DFT results

1. sphalerite-type cadmium selenide, (110) facet, 4.3 Å thin film: PBE0@PBE calculated min. direct gap 3.436 eV [observed: bulk CdSe (zincblende, F-43m): band gap = 1.7 eV (300 K)]
2. rhombohedral ordered Ga0.75Al0.25N [#160], (11-20) facet, 6.3 Å thin film: HSE06 hybrid DFT calculated min. direct gap 3.081 eV [observed: Ga0.75Al0.25N (alloy, P63mc): band gap = 3.95 eV (film, 106 nm, 300 K, spectroscopic ellipsometry)]
3. RbBeF3 [P212121]: HSEsol calculated min. direct gap 8.881 eV
4. monoclinic Ca2AlGeAs [#11], (010) facet, 16.9 Å thin film: HSEsol calculated min. direct gap 1.097 eV
5. tetragonal CaGa2SiN4 [#121], (100) facet, 7.4 Å thin film: HSE06 hybrid DFT calculated min. direct gap 1.134 eV
6. orthorhombic Cd2HgS2Te [#44], (010) facet, 12.9 Å thin film: HSE06 hybrid DFT calculated min. direct gap 1.333 eV
7. Na2ThF6 [P321], (10-10) surface, 15.6 Å film: HSE06 hybrid DFT calculated min. direct gap 8.623 eV
8. Zr2N2S [P-3m1]: HSE06 hybrid DFT calculated min. direct gap 2.618 eV
9. tetragonal Zr2N2O [#139]: HISS calculated min. direct gap 3.719 eV
10. ScBi3S6 [P21/m], (010) surface, 7.7 Å film: HSEsol+SOC calculated min. direct gap 1.541 eV
11. cubic MgS2 [#205], (001) facet, 15.2 Å thin film: HSE06 hybrid DFT calculated min. direct gap 3.782 eV
12. CdHgS2 [Pmc21]: DFT (PBEsol) calculated min. direct gap 0.268 eV
13. CdZn2SeTe2 [I-4m2], (100) surface, 8.6 Å film: HSE06 hybrid DFT calculated min. direct gap 2.169 eV
14. monoclinic Sr2NbN3 [#15], (001) facet, 6.2 Å thin film: HSE06 hybrid DFT calculated min. direct gap 2.405 eV
15. In4AlSb5 [I-4m2], (100) surface, 9.1 Å film: HSE06 hybrid DFT calculated min. direct gap 1.302 eV
16. hexagonal KZnSb [#187], (11-20) facet, 4.5 Å thin film: GW (G₀W₀@r²SCAN) calculated min. direct gap 2.698 eV
17. monoclinic ordered In0.6Al0.4P0.2Sb0.8 [#8], (010) facet, 4.4 Å thin film: DFT (PBEsol) calculated min. direct gap 1.360 eV
18. orthorhombic AlB2PAs2 [#44]: GW (G₀W₀@PBEsol) calculated min. direct gap 1.880 eV
19. orthorhombic Ag2HgSI2 [#36], (100) facet, 20.3 Å thin film: vdW-DF3-opt2 calculated min. direct gap 1.298 eV
20. PBr5 [Pbcm], (010) surface, 8.8 Å film: HISS+SOC calculated min. direct gap 3.121 eV
21. ScInZnSe3 [P21/m], (010) surface, 7.7 Å film: DFT (PBEsol) calculated min. direct gap 1.295 eV
22. monoclinic ordered Si0.5Ge0.5 [#8], (010) facet, slab thickness 7.9 Å, H-passivated: HSE06@PBE calculated min. direct gap 1.826 eV
23. ZnWO4, (001) film, about 8 Å thick ({101} on the underlying tetragonal axes), with Se for the outermost O: HSE06 hybrid DFT calculated min. direct gap 1.094 eV
24. RbGeSbBr6 [P312]: PBEsol+D3(BJ) calculated min. direct gap 2.651 eV
25. monoclinic ordered InSe0.75S0.25 [#6], ultrathin sheet, 2L: HISS calculated min. direct gap 2.269 eV
26. ilmenite-type magnesium metagermanate [#148]: DFT (PBEsol) calculated min. direct gap 4.072 eV [observed: MgGeO3 (Pbca): optical gap = 5.68 eV (polycrystal, 295 K, diffuse reflectance)]
27. trigonal Rb2LiIrH6 [#164]: HSEsol+SOC calculated min. direct gap 4.349 eV
28. orthorhombic Li5NBr2 [#71]: HSE06 hybrid DFT calculated min. direct gap 3.441 eV
29. Cs2PbF6 [P-3m1], (11-20) surface, 9.6 Å film: HSE06 hybrid DFT calculated min. direct gap 5.608 eV
30. monoclinic CdZn2S3 [#9], (010) facet, 11.7 Å thin film: r2SCAN meta-GGA calculated min. direct gap 2.453 eV
31. Cd2Zn2Se3Te [R3m], (11-20) surface, 10.5 Å film: vdW-DF3-opt2 calculated min. direct gap 1.108 eV
32. tetragonal Sr2Ca2Bi2S [#139]: r²SCAN+SOC calculated min. direct gap 0.812 eV